Calculated properties

Calculations on AuCuAl4 in Cccm (-2.4% uniaxial strain along [100]) with EAM (force field) (remark: doubtful: it relaxed to a cell whose proportions differ from the given one's by over 8%) yield a V/N of 17.2 Å^3/atom. With PBEsol, we obtain for the Zr-Pd-Sn compound ZrPdSn in F4̄3m, No. 216 a Poisson's ratio from the Hill-averaged bulk and shear moduli of 0.298, a longitudinal wave velocity of the polycrystalline aggregate of 5.067 km s⁻¹, a speed of sound (shear waves, polycrystal) of 2.717 km s⁻¹ and an elastic Debye temperature θ_D of 327.7 K. Calculations on the Mg-In compound MgIn₃ in Cmmm, No. 65 with PBE+D3(BJ) (remark: doubtful: it includes the strain energy of another functional's geometry) yield a heat of formation of -0.05 eV per atom. Calculations on molybdenum chromium nitride (Mo₇CrN₈) in Pmm2, No. 25 (-1.2% isotropic strain within the (001) plane) with PBEsol yield a V/N of 9.4 Å^3/atom. Calculations on tungsten platinum silicide (WPtSi) in Pnma, No. 62 with PET-OMAD-S (machine-learned potential) (remark: without LO-TO splitting) yield an ω_max(Γ) of 421 cm^-1. Calculations on β-cristobalite SiO₂ in Fd3̄m, No. 227 (external pressure of 1.5 GPa) with rev-vdW-DF2 (remark: doubtful) yield a direction-averaged hole mass m_h (harmonic mean) of 1.524 mₑ. Calculations on hafnium cobalt ruthenium boride (Hf₃CoRu₂B₃) in Amm2, No. 38 (+1% isotropic strain within the (100) plane) with PBEsol yield a lattice parameter a of 3.168 angstrom, a unit-cell parameter b of 11.18 angstrom, a c lattice constant of 6.330 angstrom, a crystal density of 12.29 g/cm^3, an average nearest-neighbor distance ⟨d_NN⟩ of 2.348 angstrom and a d_min(Hf–first shell) of 2.488 angstrom. Calculations on a sheet of ordered Zr₀.₅Ti₀.₅SnS₄ (biaxially strained in plane by +1.5%) with HSEsol yield an E_vac − E_CBM of 5.66 eV. With PET-OMat-S (machine-learned potential), we obtain for the Ti-Nb-Pt compound Ti₂NbPt in Fm3̄m, No. 225 (remark: without LO-TO splitting) an ω_max(Γ) of 241 cm^-1. Calculations on LaScGe in I4/mmm with r²SCAN yield a V/N of 25.9 Å^3/atom. Calculations on ordered Hf₀.₅Zr₀.₅S₂ in P2/m, No. 10 (-1% isotropic strain within the (100) plane) with PBE+D3(BJ) yield a longest Hf–neighbour distance in the first coordination sphere of 2.534 angstrom and a relative change in the (100) interplanar spacing of 0.372 %. Calculations on ordered GaTe₀.₅Se₀.₅ in P6₃mc, No. 186 with LDA yield a V/N of 26.2 Å^3/atom. With PET-MAD-S 1.6+D3(BJ) (machine-learned potential), we obtain for NaLaZr2O6 in I-42m a V/N of 13.4 Å^3/atom. With PBEsol, we obtain for Al3AsP2 in P3m1 a bulk modulus of 82 GPa. With MACE-MPA-0 (machine-learned potential), we obtain for In₂Sc₄BN₇ in Imm2, No. 44 a V/N of 11.6 Å^3/atom. With rSCAN, we obtain for body-centered cubic Nb a V/N of 18.2 Å^3/atom. Experimentally, it has a volume of 17.98 Å³/atom (diffraction). With PET-MAD-S 1.6 (machine-learned potential), we obtain for Ag3Ga4 in Amm2 (remark: without LO-TO splitting) an ω_max(Γ) of 196 cm^-1. With PBE, we obtain for YNbO2S2 in P-4m2 (remark: without LO-TO splitting) an ω_max(Γ) of 433 cm^-1. Calculations on TaNb₂AsO₁₀ in P4mm, No. 99 with PBEsol yield a crystal density of 4.080 g/cm^3, an average nearest-neighbor distance ⟨d_NN⟩ of 1.839 angstrom, a lattice parameter a of 5.143 angstrom, a c lattice constant of 9.258 angstrom and an average As-site bond length (5 nearest neighbors) of 1.775 angstrom. Calculations on ordered In₀.₅Ga₁.₅O₃ in Cm, No. 8 (external pressure of 6 GPa) with PBEsol yield a V/N of 10.6 Å^3/atom. With r²SCAN, we obtain for Ta2W3Ge2Si8 in Fmm2 a mean density of states in a window of roughly ±0.4 eV centred on E_F of 0.237 states/eV per atom. With r²SCAN, we obtain for Cu₃AsSe₄ in I4̄2m, No. 121 a V/N of 21.4 Å^3/atom. With SevenNet-0+D3(BJ) (machine-learned potential), we obtain for Ge₄N₄SO in Cm, No. 8 an isotropic shear modulus μ (Hill approximation) of 46.54 GPa, a polycrystalline Young's modulus (Hill) of 112.2 GPa, a Poisson's ratio from the Hill-averaged bulk and shear moduli of 0.206, a longitudinal wave velocity of the polycrystalline aggregate of 5.267 km s⁻¹, a speed of sound (shear waves, polycrystal) of 3.205 km s⁻¹ and an elastic Debye temperature θ_D of 432.6 K. Calculations on tin carbide (SnC) in P6̄m2, No. 187 with PET-MAD-S 1.6 (machine-learned potential) (remark: doubtful: it includes the strain energy of another functional's geometry) yield a heat of formation of 1.63 eV per atom.